Crystal, Space group, System, Method, Remark, Theoretical energy gap [eV], measured
MgB2Br8, P-3m1, P = 8 GPa, PBEsol+D3, -, 1.29, -
vacancy-ordered double perovskite Cs2SnCl6, Fm-3m, "biaxial ε_∥ = +2.4%, (001) plane", GLLB-SC, -, 5.09, "unstrained Cs2SnCl6 (vacancy-ordered double perovskite, Fm-3m): band gap = 3.9 eV"
beta-SnS, Cmcm, +1.6% uniaxial strain along [001], rev-vdW-DF2, doubtful, 0.50, "unstrained SnS (Pnma): band gap = 1.08 eV (300 K, optical absorption)"
Al2PSb, P3m1, -1% uniaxial strain along [11-20], HSE06@PBE, -, 0.89, -
MoRu11, R32, "+1% [1-100] uniaxial strain, lateral dimensions fixed", PBE, -, 0.00, -
ordered Sc0.875In0.125N, C2/m, +2.25% [010] uniaxial strain, LDA, -, 0.34, -
ordered WS0.5Se1.5, P3m1, "biaxial ε_∥ = +1.5%, (0001) plane", HSE06@PBE, -, 1.21, -
ZrNb3, Cmmm, -, PBEsol, -, 0.00, "Zr0.25Nb0.75 (alloy): band gap = 0 eV (metallic, no gap)"
4H-ZnSe, P63mc, -, LAK, -, 2.18, "ZnSe (zincblende, F-43m): band gap = 2.82 eV (direct)"
AlBN2, P-4m2, "biaxial ε_∥ = -2.4%, (001) plane", r2SCAN, -, 3.80, -
NaBiSe2, P4/mmm, -, LDA, -, 0.00, -
Al2Te3, R3, +3% [1-100]/[0001] shear strain, HSE06@PBE, -, 1.30, unstrained Al2Te3 (phase not stated): band gap = 2.5 eV
LiFeS2, P-3m1, +3.6% [0001]/[1-100] shear strain, PBE, -, 0.00, -
AlB5N6, R32, -, LAK, -, 4.54, -
ordered In0.5Ga0.5N, P3m1, "biaxial ε_∥ = +1.5%, (11-20) plane", PBE0, -, 1.63, "In0.5Ga0.5N (alloy, wurtzite, P63mc): band gap = 1.75 eV (film, 295 K, optical absorption)"
ordered HfS0.5Se1.5, P3m1, -, B3LYP, -, 1.57, "HfS0.5Se1.5 (alloy, P-3m1): band gap = 1.35 eV (300 K, optical absorption edge)"